DFT results

B2 InY (space group Pm-3m); PET-MAD-S 1.6 (machine-learned potential); atomic volume: 26 Å^3/atom [measured: volume 27.65 Å³/atom (diffraction)]
Fe₆CoNi (space group Amm2), -0.5% biaxial strain parallel to (001); DFT-PBEsol; density of states within about 0.2 eV of the Fermi energy: 1.044 states/eV per atom; spin polarization near the Fermi level: -29.01 %; maximum site-projected spin moment: 2.466 μB; energy relative to the unstrained structure: 0.739 meV per atom; average in-plane normal stress (+ tensile, − compressive): -1.861 GPa
Au2AgPb (space group P-6m2), at 0.5 GPa; DFT (LDA); lattice parameter a: 4.257 Å; calculated density: 13.60 g/cm^3; average nearest-neighbor distance ⟨dNN⟩: 2.744 Å; avg. NN distance at the Pb site (6 neighbors): 2.855 Å
Ga₅SbP₆ (space group P3m1); GFN1-xTB (tight binding); atomic volume: 23 Å^3/atom
PbMgSSe (space group R3m); BLYP; minimum optical phonon frequency ω_min at the Γ point (imaginary modes negative): 36.52 cm-1
Ti₂NbMoSi₈ (space group Pmm2); PET-OMat-S (machine-learned potential); arithmetic mean of the Voigt and Reuss shear moduli: 67.20 GPa; E_Hill: 174.4 GPa; VRH Poisson's ratio: 0.298; polycrystalline longitudinal sound velocity: 6.928 km/s; polycrystalline transverse sound velocity: 3.716 km/s; Debye temperature from elastic wave velocities: 506.9 K
Fe₂Co₃ (space group I4/mmm); DFT-PBE; density of states within about 0.2 eV of the Fermi energy: 0.690 states/eV per atom; spin polarization near the Fermi level: -58.54 %; maximum site-projected spin moment: 2.723 μB
ordered CdS₀.₈Te₀.₂ (space group R3m), -1.5% uniaxial deformation along [0001]; DFT-PBEsol; lattice parameter a: 4.230 Å; c lattice constant: 51.02 Å; calculated density: 5.153 g/cm^3; average nearest-neighbor distance ⟨dNN⟩: 2.541 Å; smallest first-neighbour distance of tellurium: 2.728 Å; maximum distance from Te to its first-shell neighbors: 2.791 Å
GeZrO₄ (space group P2₁/m), +1% uniaxial deformation along [010]; SevenNet-l3i5 (machine-learned potential); atomic volume: 12 Å^3/atom [measured: unstrained GeZrO4 (I41/a): volume 10.41 Å³/atom (diffraction)]
ordered Sr₀.₅Ca₀.₅HfO₃ (space group I4̄2m), -3.6% equibiaxial strain in (001), other strain components zero; DFT (LDA) (remark: doubtful); hole effective mass mh* harmonically averaged over directions: 0.751 m₀
thallium arsenic selenide (space group R3m); DFT-PBEsol; atomic volume: 28 Å^3/atom [measured: volume 28.50 Å³/atom (diffraction)]
Au₃Cu₃Sn₂ (space group Amm2), +3% uniaxial deformation along [100]; DFT-PBEsol (remark: doubtful); energy relative to the unstrained structure: 2.266 meV per atom
ordered Sr₀.₅Ca₀.₅PbO₃ (space group I4̄2m); MACE-MPA-0 (machine-learned potential) (remark: without LO-TO splitting); maximum zone-center phonon frequency (no LO-TO splitting): 659 cm-1
Sr₂TiIrO₆ (space group P4/mmm); DFT (LDA); atomic volume: 12 Å^3/atom
ordered InGa₀.₅Al₀.₅Se₃, free-standing 2D crystal, +1.5% in-plane biaxial strain; DFT-PBEsol; hole effective mass mh* harmonically averaged over directions: 0.493 m₀; energy relative to the unstrained structure: 1.849 meV per atom; average in-plane stress σ2D (+ tensile, − compressive): 0.531 N/m
Ca₂Hg₃Sn (space group R3̄m); DFT-PBE (remark: doubtful: the k-mesh, or the interpolation on it, may be too coarse); density of states within about 0.2 eV of the Fermi energy: 0.486 states/eV per atom